How well do first-principles methods describe Mn17Si2C4 (P21/m)?

Volume
- calculated, r2SCAN: 11.27 Å³/atom
- expt.: 10.76 Å³/atom (293 K, diffraction)